When AlBaHSi in P3m1 is calculated with r2SCAN+rVV10, the density is 3.83 g/cm³, the energy above competing phases is -77 meV/atom and the cohesive energy is 3.84 eV/atom. When Fe$_4$Rh$_3$Ru in Im$\bar{3}$m is calculated with r²SCAN, the volume is 13.4 Å³/atom. When Be3Ti3N5 in R3m is calculated with r²SCAN, the formation energy is -1.54 eV/atom. When F$_6$K$_2$MoNa in Fm$\bar{3}$m (bands: r2scan) is calculated with r²SCAN, the width W of the frontier d bands is 0.16 eV, the strongest hopping in the frontier d bands is 0.019 eV and the spread of the frontier d orbitals' levels is 0.00 eV. When As$_4$Mg in P4$_1$2$_1$2 is calculated with r²SCAN, the volume is 23.5 Å³/atom. In experiments on As4Mg (P41212), the volume is 22.91 Å³/atom (diffraction). When K2Mn5O10 in C2/m (transition: Curie) is calculated with PBE+U linear response, the Curie-Weiss temperature by linear response is 224 K, the magnon bandwidth by linear response is 69 meV and the spin-wave stiffness by linear response is 63 meV Å². We ran HSE06 on I$_6$SrTh in P$\bar{3}$1c and found that its calculated band gap is 4.03 eV. When CaBeH4 in I41/a is calculated with r²SCAN, the formation energy is -0.42 eV/atom.